r²SCAN run on SrMgBiH (P3m1), temperature: 600, doping: 20 finished: ratio of best-axis to polycrystalline power factor (n-type) = 1.41
r²SCAN run on Na7Pd4As (P4/mmm) finished: flat-surface absorptance averaged over the solar spectrum = 31 %, plasmonic FOM (−Re ε/Im ε) at 633 nm = 1.32, reflectivity R(λ = 633 nm) = 68 %, T_vis (daylight, 10 nm thick film) = 56 %, polarization contrast in reflectance at 633 nm = 4 points, second-highest principal plasma energy divided by the highest = 1
r²SCAN run on Sr2AsCl (C2/c) finished: calculated Kane energy parameter of the lowest vertical band-to-band transition = 0.00 eV, calculated energy of the absorption threshold above the fundamental gap = 0.11 eV
r²SCAN run on LuIn2Al (P4/mmm) finished: calculated electronic band gap = 0.00 eV
a relaxation time of 10 fs in r²SCAN with spin-orbit coupling run on cubic CsK2Sb, temperature: 600, doping: 21 finished: maximum n-type power factor at 600 K (τ = 10 fs) = 27.5 μW/(cm K²), p-type PF_max (600 K, τ = 10 fs) = 40.9 μW/(cm K²)
r²SCAN run on Li3B5O9 (P21) finished: ρ = 2.98 g/cm3, decomposition energy ΔE_d (compound minus competing phases) = 52 meV/atom, atomization energy per atom = 6.13 eV atom⁻¹
r²SCAN run on Co2NiBeB2 (Cmcm) finished: largest atom-resolved magnetic moment = 0.73 μ_B, saturation magnetisation μ_0M_s = 0.00 T, unsigned degree of spin polarisation at E_F = 0.0 %
PBEsol, quasi-harmonic to first order run on TbTl (P4/mmm) finished: mean linear thermal expansivity at room temperature calculated with the PBEsol functional = 16.7 ppm/°C, average linear thermal expansion coefficient from 300 to 1000 K calculated with PBEsol = 16.9 ppm/°C, average Grüneisen parameter at room temperature (PBEsol) = 1.91, isochoric thermal pressure coefficient at room temperature calculated with the PBEsol functional = 3.06 MPa/K
r²SCAN run on Pa3Sb4 (I-43d) finished: mean atomic volume = 27.9 Å^3/atom
HSE06 run on KAcSn2O6 (Cm) finished: calculated minimum direct band gap = 3.14 eV
r²SCAN run on Li5Ti3Ge2B5O20 (Cmcm) finished: magnetic moment per atom = 0.00 Bohr magnetons per atom
r²SCAN run on MgRh6BeP3 (P-6m2) finished: mean atomic volume = 13.3 Å^3/atom
r²SCAN run on YPaPt4 (I4mm) finished: magnetic moment per atom = 0.00 Bohr magnetons per atom
a Pourbaix diagram (r²SCAN, with tabulated energies of ions and oxides) run on BaMgIn3 (I-4m2), pH: 7 finished: ΔG_pbx (pH 7, 1.23 V) = 5.04 eV atom⁻¹, mole fraction of constituent elements other than O and H leached or evolved as gas at 1.23 V, pH 7 = 40 %, volume ratio of oxygen-containing solid products to the parent phase at pH 7 and 1.23 V = 1.3
r²SCAN run on Ag4O (P-43m) finished: calculated electronic band gap = 0.00 eV
r²SCAN, of the electrons alone, at long wavelengths run on KTlCl2 (Fm-3m) finished: Δn = 0.000, optical index n = 1.903
r²SCAN run on K2CdSnS4 (I-4) (remark: without LO-TO splitting) finished: top zone-centre optical mode = 353 1/cm
r²SCAN run on monoclinic MoO2 (P21/c) finished: mean atomic volume = 10.9 Å^3/atom; vs experiment: volume 10.83 Å³/atom (diffraction)
HSE06 run on TlF (Cmcm) finished: calculated electronic band gap = 3.20 eV
HSE06 run on Hg2GeTe4 (I-4) finished: calculated minimum direct band gap = 0.79 eV; vs experiment: band gap 0.4 eV (polycrystal, Goldsmid-Sharp estimate from the measured Seebeck maximum)
phonons alone in PBEsol, at 300 K run on rock-salt ScSb (Fm-3m) finished: electron mean free path λ (300 K) = 25.5 nm
r²SCAN run on NaLi2InP2 (I-42d) finished: ΔE_f = -0.63 eV atom⁻¹
r²SCAN run on Sr2ZrTiO6 (P4/mmm) finished: calculated Kane energy parameter of the lowest vertical band-to-band transition = 0.16 eV
r²SCAN run on KNi3Bi5 (P6mm) finished: ΔE_f = -0.09 eV atom⁻¹